Computed values

Calculations on C6I6 (P21/c) with rVV10 yield a calculated lowest direct band-gap energy E_dir of 1.078 eV.
Calculations on SrNa2SiTe4 (I222) with PET-MAD-S 1.6 (machine-learned potential) yield a lowest q = 0 optical phonon frequency ν_opt (minus sign if imaginary) of -26.05 1/cm.
With rVV10, we obtain for SnTaPt2Se8 (P2/m) a volume of 24.2 Å^3/atom.
Experimentally, Fe3Se4 (C2/m) has a volume of 17.70 Å³/atom (diffraction). With optPBE-vdW, we obtain for Fe3Se4 (Fd-3m) (remark: not the ground state; doubtful) a volume of 18.7 Å^3/atom.
Calculations on Eu2InBi5 (I4/mmm) with PET-OMat-S (machine-learned potential) (remark: not the ground state) yield a single-crystal elastic constant C44 of 17.46 GPa, a Poisson's ratio (Voigt–Reuss–Hill average) of 0.361, a longitudinal wave speed c_L in a polycrystal of 2.516 km s⁻¹, a speed of sound (shear waves, polycrystal) of 1.173 km s⁻¹ and a Debye temperature Θ_D from the average sound velocity of 124.9 K.
Calculations on Hf3Ti3CN2 (P31m) with r2SCAN+D3(BJ)-ATM yield a D(E) averaged from about 0.2 eV below to about 0.2 eV above E_F of 0.906 states/eV per atom.
Calculations on Cu2HgSiSe4 (I-42m) with WC yield a lowest q = 0 optical phonon frequency ν_opt (minus sign if imaginary) of 29.12 1/cm.
Calculations on NbMo2O6 (P42/mnm) (under biaxial strain of +3% in the (100) plane) with LDA yield a calculated E_g of 0.00 eV.
With MS-PBEl, we obtain for CoPdSi (P4/nmm) a formation enthalpy of -0.51 eV/atom.
With HSE06, we obtain for LiAuH2S2 (Pm) (P = 12 GPa) a calculated E_g of 1.60 eV.
Calculations on SrHOBr (C2/m) with r²SCAN yield a Debye temperature Θ_D from the average sound velocity of 207.1 K.
Experimentally, Ti3Au (Pm-3m) has a volume of 17.83 Å³/atom (diffraction). Calculations on α-Ti3Au (Pm-3m) with r2SCAN+rVV10 yield a volume of 16.5 Å^3/atom.
Calculations on KSrAs (P4/nmm) with LDA yield a conduction-band effective mass of 0.22 m_0.
Calculations on La2Zr2S7 (Fd-3m) with HSE06 yield a volumetric mass density of 4.184 g/cm^3, a mean nearest-neighbour distance of 2.616 Å, a unit-cell edge length a of 12.95 Å and a mean distance between the S site and its first-shell neighbors of 2.610 Å.
With SevenNet-l3i5 (machine-learned potential), we obtain for InGa6N3As4 (R3m) (remark: without LO-TO splitting) a top zone-centre optical mode of 496 1/cm.
Calculations on FeSi (Pm-3m) (uniaxial strain ∥ [001]: -1%) with PBEsol+DMFT yield a highest long-lived on-site d-electron moment in the paramagnetic (PM) phase of 0.100 μ_B, a max. d-shell μ_inst of 1.549 μ_B and a quasiparticle mass renormalisation of 1.298.
Calculations on Ca2MnO3 (Immm) (uniaxial strain ∥ [010]: +3.6%) with r²SCAN yield a volume of 13.1 Å^3/atom.
With PBEsol, we obtain for Ti3V3MoCo (R-3) a volume of 14.0 Å^3/atom.
Calculations on B-type Sc2O3 (C2/m) with PBEsol yield a conduction-band effective mass of 1.62 m_0.
Calculations on Mn7Fe2O6 (C2/m) with PET-OMat-S (machine-learned potential) (remark: doubtful: it relaxed to a cell whose proportions differ from the given one's by over 8%) yield a volume of 14.6 Å^3/atom.
With WC, we obtain for MoWPt4Si6 (Pm) a D(E) averaged from about 0.4 eV below to about 0.4 eV above E_F of 0.217 states/eV per atom.
Calculations on SmSeF (P4/nmm) (using the SmSF cell parameters) with vdW-DF2 yield a magnetic moment per atom of 1.69 Bohr magnetons per atom.
Calculations on RhCo3Al4 (P4/mmm) with MACE-MPA-0 (machine-learned potential) yield a lowest q = 0 optical phonon frequency ν_opt (minus sign if imaginary) of 106.6 1/cm.
Calculations on La3Pt2N3P2 (I4/mmm) with HSE06 yield a volume of 17.0 Å^3/atom.
With PBEsol+SOC, we obtain for CsUTiTe5 (Pmma) a magnetic moment per atom of 0.19 Bohr magnetons per atom.
With PBEsol, we obtain for Cr3Zn3O8 (R-3m) (using the Mo3Zn3O8 cell parameters) a D(E) averaged from about 0.4 eV below to about 0.4 eV above E_F of 0.419 states/eV per atom, a spin polarization near the Fermi level of 98.54 % and a largest on-site spin moment of 2.464 μ_B.
With PBEsol, we obtain for As4PbS8 (F-43m) (P = 4.5 GPa) a volume of 21.4 Å^3/atom.
In experiments on NiWO4 (P2/c), the volume is 10.65 Å³/atom (diffraction). With PBEsol, we obtain for NiWO4 (P2/c) (parallel spins) a volume of 10.4 Å^3/atom.
With PBEsol, we obtain for CoCd (P6/mmm) (parallel spins) a volume of 16.8 Å^3/atom.
Calculations on Rb2AuCuTe2 (C2/m) with PBEsol yield a hole effective mass (harmonic mean over directions) of 0.336 m_0, a VRH shear modulus G of 3.88 GPa, a polycrystalline Young's modulus (Hill) of 10.63 GPa, a Poisson's ratio (Voigt–Reuss–Hill average) of 0.369 and a longitudinal wave speed c_L in a polycrystal of 1.934 km s⁻¹.
With PET-OMat-S (machine-learned potential), we obtain for Cr3Ru (Pm-3n) (on the lattice of Cr3Co) a longitudinal wave speed c_L in a polycrystal of 7.412 km s⁻¹, a speed of sound (shear waves, polycrystal) of 3.430 km s⁻¹ and a Debye temperature Θ_D from the average sound velocity of 513.5 K.
Calculations on ZrNbMo2S8 (P-6m2) with HSE06+D3(BJ) yield a formation enthalpy of -1.17 eV/atom.